We ran WC on BaCdC2O6 [R-3m, No. 166] (remark: doubtful: it includes the strain energy of another functional's geometry) and found that its formation energy per atom is -1.8 eV atom⁻¹.
We ran PBEsol on CuPt-ordered InP0.5As0.5 and found that its mean atomic volume is 27 Å^3/atom.
We ran rev-vdW-DF2 on ordered Ge0.5Sn0.5C [P-6m2, No. 187] and found that its lowest q = 0 optical phonon frequency ν_opt (minus sign if imaginary) is -194.4 cm^-1.
When GaInNSb [R3m, No. 160] is calculated with LDA, the density of states N(E) averaged over approximately EF ± 0.2 eV is 0.245 states/eV per atom.
When Pb5SSe4 [Immm] (+1.2% uniaxial strain along [001]) is calculated with PBE, the average electron effective mass is 0.14 m_e.
When Cs2Fe2O3 [I213, No. 199] is calculated with PBE+U, the largest on-site spin moment is 3.640 μ_B.
We ran WC on ordered Hf0.5Zr0.5O2 [Pc, No. 7] (-2.4% isotropic strain within the (001) plane) and found that its calculated Eg is 4.1 eV.
We ran LDA on double perovskite strontium magnesium tungstate [I4/m, No. 87] (-1% [001] uniaxial strain) and found that its mean atomic volume is 12 Å^3/atom.
When Er4CoCd [F-43m] is calculated with PBE, the cell parameter a is 13.30 Å.
We ran rev-vdW-DF2 on GeSc4Te7 [P-3m1] and found that its formation energy per atom is -1.0 eV atom⁻¹.
When unstrained LiSi2N3 (Cmc21) is measured, the optical gap is 6.4 eV (the energy of exciton creation, at an unstated temperature, by diffuse reflectance). When LiSi2N3 [Cmc21, No. 36] (+2.25% shear deformation between [100] and [001]) is calculated with PBE+D3(BJ), the calculated Eg is 5.1 eV.
We ran PBE on SnSi3CGe3 [Cm, No. 8] ((001) plane strained biaxially by +3%, remaining dimensions unchanged) and found that its calculated Eg is 0.0 eV.
We ran r²SCAN+rVV10 on Ba2RuNbO6 [P4/mmm, No. 123] (P = 7.5 GPa) and found that its density of states N(E) averaged over approximately EF ± 0.2 eV is 0.184 states/eV per atom, its spin polarization P close to the Fermi level is -77.54 % and its largest on-site spin moment is 0.717 μ_B.
When AlScTa2O8 [P2, No. 3] (+3% [001] uniaxial strain, lateral dimensions fixed) is calculated with PBE, the calculated Eg is 3.4 eV.
We ran PBEsol on ferroelectric lithium tantalate [R3c, No. 161] (+2.4% isotropic strain within the (0001) plane) and found that its lowest q = 0 optical phonon frequency ν_opt (minus sign if imaginary) is 128.4 cm^-1.
We ran vdW-DF-C09 on Cd5Ga3 [Pmmm, No. 47] ((010) plane strained biaxially by +3%, remaining dimensions unchanged) (remark: doubtful) and found that its density of states N(E) averaged over approximately EF ± 0.2 eV is 0.348 states/eV per atom.